First-principles data

ordered In0.5Ga0.5As0.5Sb0.5 (I2_12_12_1)
functional: MS1
mean atomic volume: 28.8 Å^3/atom

AsSb3Se4Te2 (Pm)
functional: vdW-DF3-opt1
mean atomic volume: 27.4 Å^3/atom

RuCuAl2 (Fm-3m)
functional: HSE
mean atomic volume: 13.1 Å^3/atom

HfZn3Ga3 (R-3m)
functional: r²SCAN
mean atomic volume: 17.7 Å^3/atom

ordered Cd0.5Hg0.5S (R3m), at 3 gigapascals
functional: HSE
mean atomic volume: 24.6 Å^3/atom

MgRuIrSn (Imm2)
functional: r²SCAN
mean atomic volume: 15.5 Å^3/atom

LaZn2Al2 (I4/mmm)
functional: r2SCAN-L
mean atomic volume: 19.6 Å^3/atom
expt.: volume 20.29 Å³/atom (diffraction)

NbRuPdCu (Pmmm)
functional: r²SCAN
mean atomic volume: 14.3 Å^3/atom

Cu2HgGeTeS2Se (Cm)
functional: PET-MAD-S 1.6 (machine-learned potential)
mean atomic volume: 22.8 Å^3/atom

TaCo2Cu (Immm)
functional: GGA-PBEsol
mean atomic volume: 12.0 Å^3/atom

YZrZn6 (P-6m2)
functional: r2SCAN+D3(BJ)-ATM
mean atomic volume: 16.8 Å^3/atom

WSe3 (Pbcm)
functional: HSE12
mean atomic volume: 46.4 Å^3/atom

Y2MgAl (P4/mmm)
functional: optB88-vdW
mean atomic volume: 25.2 Å^3/atom

Ta3Ru (Cmcm)
functional: r²SCAN
mean atomic volume: 16.7 Å^3/atom

Ba3PtAu2Sb3 (R32)
functional: GGA-PBEsol
mean atomic volume: 29.8 Å^3/atom

SrTiF6 (R-3m)
functional: GGA-PBEsol
mean atomic volume: 12.9 Å^3/atom

Hf4CoAl (I422)
functional: PET-OMat-S (machine-learned potential)
mean atomic volume: 19.0 Å^3/atom

ordered CuBS1.5Se0.5 (C2), biaxial ε_∥ = -2%, (001) plane
functional: GGA-PBEsol
mean atomic volume: 14.1 Å^3/atom

TmBi2O4I (P4/mmm)
functional: HSE
mean atomic volume: 18.2 Å^3/atom
expt.: volume 18.01 Å³/atom (diffraction)

Zr2TaSe4Te2 (P3m1)
functional: r2SCAN+D3(BJ)
mean atomic volume: 26.0 Å^3/atom

K2YO6I (Fm-3m), biaxial ε_∥ = +3%, (001) plane
functional: MACE-MPA-0 (machine-learned potential)
mean atomic volume: 15.3 Å^3/atom

PtPd3Ge2Si2 (Amm2)
functional: GGA-PBEsol
mean atomic volume: 14.8 Å^3/atom

ordered Al0.25Ga0.75P0.75As0.25 (R3m)
functional: GGA-PBEsol
mean atomic volume: 20.8 Å^3/atom

Zr2MgIn (Pmmm)
functional: LAK
mean atomic volume: 23.0 Å^3/atom